## Ga₂Ni₄MnHf (space group #166)
DFT (r2SCAN) results
magnetic moment: 0.6 μB/atom

## NiGeO3 (space group C2/c)
r2SCAN+U results
largest atomic moment: 1.71 μB
magnetisation: 0.00 T
lead of parallel spins over the best other order: -4 meV per magnetic atom

## InTlF₆ (space group #1)
DFT (r2SCAN) results
formation energy: -2.4 eV/atom

## SnNa₄O₄ (space group #2)
DFT (r2SCAN) results
shear modulus: 27 GPa
Young's modulus: 68 GPa

## CdCaBaSb₂ (space group #36), temperature: 300
Boltzmann equation in PET-MAD, on a structure that the potential relaxed and DFT didn't results
mean lattice thermal conductivity at 300 K by the Boltzmann equation in a learned potential: 0.52 W/(m K)
lattice thermal conductivity in its best direction at 300 K by the Boltzmann equation in a learned potential: 0.73 W/(m K)
lattice thermal conductivity in its worst direction at 300 K by the Boltzmann equation in a learned potential: 0.34 W/(m K)
ratio of the best direction's lattice thermal conductivity to the worst's at 300 K by the Boltzmann equation in a learned potential: 2.16
mean lattice thermal conductivity with one isotope of each element at 300 K by the Boltzmann equation in a learned potential: 0.52 W/(m K)
mean width of the phonons, as a share of their frequency, at 300 K by the Boltzmann equation in a learned potential: 5.05 %

## MnB₄ (101̄) (space group #14), NM calculation
DFT-LDA results
work function: 5.0 eV

## Li8Mn8Ga9SbTe24 (space group I-4m2)
hybrid DFT (HSE06) results
volume: 31 Å³/atom

## MgAs₂O₄ (space group #135)
hybrid DFT (HSE06) results
calculated band gap: 4.2 eV

## ordered LiZnGaAs₀.₅P₁.₅ (space group #115)
hybrid DFT (HSE06) results
magnetic moment: 0.0 μB/atom

## 1T-ZrSe₂ (space group #164)
r2SCAN+rVV10 results
magnetic moment: 0.0 μB/atom

## PdBi₂O₄ (space group #130)
DFT (PBEsol) results
volume: 15 Å³/atom
experiment: volume 15.68 Å³/atom (diffraction)

## PtRuSb₆ (space group #12)
r2SCAN+rVV10 results
magnetic moment: 0.0 μB/atom

## AlNaF₄ (space group #63)
r2SCAN, of the electrons alone, at long wavelengths results
birefringence: 0.005
refractive index: 1.354

## SrMgTe₂O₆ (space group #14)
DFT (r2SCAN) results
shear modulus: 36 GPa
Young's modulus: 88 GPa

## Zr3BeB5 (space group P-62m)
DFT (PBEsol) results
resistivity at 300 K: 8 μΩ cm

## Ru₂NiTe₆ (space group #147)
DFT (r2SCAN) results
shear modulus: 67 GPa
Young's modulus: 161 GPa

## CaAs₂P (space group #2), NM calculation
DFT (r2SCAN) results
formation energy: -0.7 eV/atom

## Nb6InSb (space group Pm-3)
DFT (r2SCAN) results
states at Fermi level: 1.225 per eV per atom

## IrOsRe₆ (101̄0) (space group #164)
DFT (r2SCAN) results
work function: 4.8 eV

## In₅TlP₆ (space group #157)
r2SCAN+rVV10 results
shear modulus: 32 GPa
Young's modulus: 84 GPa

## Ti₃Ga₃Na₄O₁₂Cl (space group #218)
hybrid DFT (HSE06) results
calculated band gap: 6.0 eV

## TiGe₃O₈ (space group #65), temperature: 300
DFT (r2SCAN) results
lattice thermal conductivity in its best direction at 300 K by the Boltzmann equation in r2SCAN: 29.31 W/(m K)
mean lattice thermal conductivity with one isotope of each element at 300 K by the Boltzmann equation in r2SCAN: 24.29 W/(m K)
share of the heat-carrying phonons' scattering that is by four-phonon collisions at 300 K by the Boltzmann equation in r2SCAN: 3.9 %
free path beyond which half of the heat is carried at 300 K by the Boltzmann equation in r2SCAN: 45.3 nm
lattice thermal conductivity along a at 300 K by the Boltzmann equation in r2SCAN: 20.91 W/(m K)
lattice thermal conductivity along b at 300 K by the Boltzmann equation in r2SCAN: 20.68 W/(m K)

## Zr₂O (space group #164)
r2SCAN with the coupling to phonons results
Sommerfeld coefficient γ in r2SCAN: 2.64 mJ/(mol K²)

## Li2ZnAl2(CN2)5 (space group C222), gap: own, wavelength: 266, thickness: 500
r2SCAN with independent particles and B3LYP's gap results
spread of the onset of absorption between polarisations: 0.16 eV
absorption coefficient at 266 nm: 0.00 per μm
limiting solar efficiency of a film 500 nm thick: 0.0 %
electronic permittivity by independent particles: 3.00
Abbe number: 41.1